Calculated properties

SrNbS2 (space group C2/c) was studied in r²SCAN, where its magnetic moment per atom equals 0.00 μB per atom. Ca1 O3 Re1 (space group Pnma, no. 62) was studied in r²SCAN, where its D_calc equals 7.79 g/cm3 and its cohesive energy equals 5.94 eV atom⁻¹. Cs1 Pa1 S3 (space group P6_3/mmc, no. 194) was studied in r2SCAN+rVV10, where its magnetic moment per atom equals 0.00 μB per atom. Within PBE, Ca2 Ge1 Hf1 O6 (space group P2_1/c, no. 14) is found to have a ΔEf of -2.78 eV atom⁻¹. Ir2 N1 Zr4 (space group Fd-3m, no. 227) was studied in r²SCAN, where its ΔEf equals -1.20 eV atom⁻¹. Within r2SCAN+D4, C2 Cl2 O4 Zn1 (space group P-1, no. 2) is found to have a theoretical energy gap of 5.11 eV. Within r²SCAN, eta-MgZn2 is found to have a shear modulus μ of 42.4 GPa and an elastic modulus of 107 GPa. In the lab, it shows a shear modulus of 32.6 GPa (single crystal, Hill average of measured single-crystal elastic constants) and a Young's modulus of 68.65 GPa (hexagonal Laves, polycrystal). Ba2AcCuSe4 (space group Cmc21) was studied in r2SCAN+rVV10, where its ΔEf equals -1.96 eV atom⁻¹. Cl1 H5 O2 Si2 (space group P1, no. 1) was studied in r2SCAN+rVV10, where its ΔEf equals -0.99 eV atom⁻¹. Within r²SCAN, Ba(OH)2·H2O (space group Cm, no. 8) is found to have a D_calc of 3.39 g/cm3, an E_compound − E_competing phases of 72 meV per atom and a cohesive energy of 4.03 eV atom⁻¹. Experiment gives Ba(OH)2(H2O) (phase not stated) a density of 3.743 g/cm³ (powder, relative density). Within HSE06 with spin-orbit coupling, Au1 K1 S1 (space group Cmcm, no. 63) is found to have an Eg,dir − Eg (HSE06+SOC) of 0.25 eV and a decrease in the HSE06 bandgap on including SOC of 0.15 eV. Within r²SCAN, K3 O5 Ru1 (space group P6_3mc, no. 186) is found to have a D_calc of 2.97 g/cm3 and a cohesive energy of 3.89 eV atom⁻¹. Within PBE, Cu3Au-type Pd3Sn is found to have a ΔEf of -0.50 eV atom⁻¹. Within HSE06, B2 O5 Zn2 (space group C2, no. 5) is found to have a theoretical minimum direct energy gap of 5.50 eV, a D_calc of 4.01 g/cm3 and an E_compound − E_competing phases of 70 meV per atom. Within r²SCAN, B1 F5 Na2 (space group I-42m, no. 121) is found to have a ΔEf of -2.89 eV atom⁻¹. Within r2SCAN+rVV10, Cl6 Fe2 Rh1 (space group Pnnm, no. 58) is found to have a ΔEf of -0.97 eV atom⁻¹. Within r²SCAN, strontium bromoiodide (space group Pnma, no. 62) is found to have a ΔEf of -2.20 eV atom⁻¹. Within an optimally tuned hybrid with spin-orbit coupling, Hf2 N4 Ti1 (space group Imma, no. 74) is found to have a theoretical energy gap of 1.29 eV. Mn1 P1 Ru1 (space group P-62m, no. 189) was studied in r²SCAN, where its largest atomic magnetic moment equals 3.75 μB and its magnitude of the spin polarisation P at the Fermi energy equals 62 %. Mn2CrO6 (space group P21/c) was studied in r2SCAN+U, where its largest atomic magnetic moment equals 2.54 μB, its saturation magnetisation μ_0M_s equals 0.00 T and its FM stabilisation energy against the most favourable competing order equals -12.2 meV per magnetic atom. Within r²SCAN, Al1 Ca1 F7 Mg1 (space group Imma, no. 74) is found to have an average volume per atom of 12.3 Å³/atom. Within G0W0 with the Bethe-Salpeter equation (from r2SCAN), quartz-type boron orthophosphate (remark: estimated for the indirect exciton, with the direct one at 10.16 eV) is found to have a theoretical G0W0+BSE optical gap of 10.02 eV. Within HSE06, Co2 O5 V1 (space group C2/c, no. 15) is found to have a theoretical minimum direct energy gap of 2.62 eV and a D_calc of 4.37 g/cm3. Fe1 Ni1 Rh4 U1 (space group P4/mmm, no. 123) was studied in PBE, where its ΔEf equals -0.14 eV atom⁻¹. Within BEEF-vdW, anti-K2NiF4-type Ca4Sb2O is found to have a ΔEf of -1.66 eV atom⁻¹. Tl2SnCl6 (space group Fm-3m) was studied in r2SCAN+rVV10, where its bulk elastic modulus equals 23 GPa. ZnCl2 (space group Fd-3m) was studied in r²SCAN, where its ΔEf equals -1.34 eV atom⁻¹. Measurements on ZnCl2 (phase not stated) find a formation enthalpy of -1.4339 eV/atom (298.15 K). beta-sodium ferrite was studied in r2SCAN+U+rVV10, where its largest atomic magnetic moment equals 3.70 μB, its saturation magnetisation μ_0M_s equals 0.00 T and its FM stabilisation energy against the most favourable competing order equals -283 meV per magnetic atom. In the lab, it shows an ordered moment of 4.2 μB (β, for Fe, 290 K). In the lab, NaFeO2 (R-3m) shows a saturation moment per atom of 1.25 μB (in a saturating field, pulsed-field magnetization to 25 T). Fe8ZnC (space group C2/m) was studied in r²SCAN, where its average volume per atom equals 11.3 Å³/atom. Within r2SCAN+rVV10, Cs2Zn3TeS3 (space group Cc) is found to have a magnetic moment per atom of 0.00 μB per atom. Mo2 N3 V1 (space group P6_3mc, no. 186) was studied in r²SCAN, where its ΔEf equals -0.79 eV atom⁻¹. Within PBEsol, Co3Be2Si (space group P-3m1) is found to have an average volume per atom of 9.0 Å³/atom.